Computed values

Zn2GeSiN4 (space group Pc) was studied in PBEsol, where its directionally averaged hole effective mass (harmonic mean) equals 0.682 m_e. TaNSe (space group P21/c) (ε_[010] = -0.8%, uniaxial) was studied in r²SCAN, where its atomic volume equals 14.6 Å3/atom. Within PBE0@PBE, SrSnBr4 (space group P4/nmm) (under 4 GPa pressure) is found to have a theoretical E_g (direct) of 4.145 eV. Within PBE, 24R-SiC (space group R3m) is found to have a directionally averaged hole effective mass (harmonic mean) of 0.611 m_e. As measured, SiC (α, hexagonal, P63mc) has a hole mass of 1 m_e. Ti2SiGeN4O2 (space group P1) (-1% biaxial strain parallel to (001)) was studied in PBE, where its theoretical E_g (direct) equals 2.606 eV. Cs2NaAlCl6 (space group Fm-3m) (-3% biaxial strain parallel to (001)) was studied in GLLB-SC, where its electron effective mass m* equals 0.52 m_e. Within PBE0@PBE, tetragonal HfO2 (uniaxial [001] strain of +2%, laterally clamped) is found to have a theoretical band gap E_g of 7.20 eV. Measurements on unstrained HfO2 (monoclinic, P21/c) find a band gap of 5.7 eV. Within PBE+D3(BJ), VSnS4 (space group P-3m1) (remark: doubtful) is found to have a D(E) averaged from about 0.2 eV below to about 0.2 eV above E_F of 0.297 states/eV per atom and a spin polarization near E_F of 90.92 %. Within PBE, Sc3P2 (space group P4/m) (-1.5% biaxial strain in the (001) plane, other dimensions held) is found to have a mean NN distance of 2.593 Å, a shortest Sc–neighbor distance in the first coordination shell of 2.535 Å and a distance from Sc to its farthest first-shell neighbor of 3.020 Å. AgInSe2 (space group P3m1) was studied in PBEsol, where its cell length a equals 4.288 Å, its c lattice constant equals 6.927 Å, its density ρ equals 5.730 g/cm³ and its mean NN distance equals 2.578 Å. In experiments on AgInSe2 (chalcopyrite, I-42d), the density is 5.81 g/cm³ (X-ray). SiS2 (space group P42/nmc) was studied in PBE+D3(BJ), where its bulk modulus B equals 36 GPa. Within EAM (force field), FeNi2 (space group Cmcm) is found to have a S-wave velocity of the polycrystalline material of 3.765 km s⁻¹ and an elastic Debye temperature θ_D of 570.4 K. rock-salt GeSe was studied in PBE, where its atomic volume equals 22.6 Å3/atom. Experiment gives GeSe (Pnma) a volume of 22.91 Å³/atom (diffraction). ReSeTe (space group P-6m2) was studied in PBE, where its total magnetic moment per atom equals 0.11 μ_B/atom. anatase TiO2 (ε_[110] = -2%, uniaxial) was studied in PBE, where its atomic volume equals 11.7 Å3/atom. Experimentally, unstrained TiO2 (I41/amd) has a volume of 11.35 Å³/atom (298 K, diffraction). Within PBE, body-centered tetragonal In (under 4 GPa pressure) is found to have an atomic volume of 25.2 Å3/atom. As measured, In (I4/mmm) at ambient pressure has a volume of 26.14 Å³/atom (diffraction).